First-principles data

formula, space group, case, method, remark, result, measured
Mn2HfTeO8, #65, -, MS-PBEl, -, largest local magnetic moment (spin contribution) 2.938 μB, -
TiNbF6, #225, -, DFT-LDA, doubtful, largest local magnetic moment (spin contribution) 1.236 μB, -
ZnNiO2, #47, -, TASK, -, largest local magnetic moment (spin contribution) 1.586 μB, -
MnPb3O8, #166, -, LDA+U, -, largest local magnetic moment (spin contribution) 3.189 μB, -
SrCaIrGaO6, #8, -1% uniaxial deformation along [001], GGA-PBEsol, -, largest local magnetic moment (spin contribution) 0.887 μB; strain energy 0.813 meV per atom; uniaxial stress σ (positive in tension) -2.068 GPa, -
Ba2MnZnO2SeS, #156, ↑↓↑↓ spin stacking of (0001) planes, GGA-PBEsol, -, largest local magnetic moment (spin contribution) 4.199 μB; E − EFM (FM-initialized reference) -0.11 meV per Mn atom, -
VAu3, Pm-3m, -, DFT-LDA, -, largest local magnetic moment (spin contribution) 2.312 μB, -
PrSCl, #129, "[110], [001] shear strain component = +1.2%", r²SCAN, -, largest local magnetic moment (spin contribution) 1.870 μB; τ 0.387 GPa, -
C14H20CuF12N2O2, P2/c, at 1.5 GPa, EV93, -, largest local magnetic moment (spin contribution) 0.562 μB, -
Sr3TiFe2O9, #123, "ε = +1.6% along [110], all other strain components zero", HSE, -, largest local magnetic moment (spin contribution) 3.710 μB, -
ScVTa2O8, #3, -, LAK, -, largest local magnetic moment (spin contribution) 1.838 μB, -
copper dichloride, -, "two-dimensional crystal, -2.4% in-plane uniaxial strain perpendicular to the shortest lattice vector", r²SCAN, doubtful, largest local magnetic moment (spin contribution) 0.553 μB, -
zircon gadolinium orthovanadate, -, -1.5% isotropic strain within the (100) plane, HSE, -, largest local magnetic moment (spin contribution) 6.842 μB, -
Li2BaCrO4, #121, +−+− spin arrangement, TPSSh, -, largest local magnetic moment (spin contribution) 1.771 μB, -
CrVO4-type PVO4, -, ++−− spin pattern, GGA-PBEsol, -, largest local magnetic moment (spin contribution) 1.830 μB; energy relative to the ferromagnetically initialized solution -7.851 meV per V atom, "PVO4 (Cmcm): ordered moment = 0.8 μB (for V, 2 K, neutron powder diffraction)"
MnC18N5H16O4, #2, -, HSE, -, largest local magnetic moment (spin contribution) 3.429 μB, -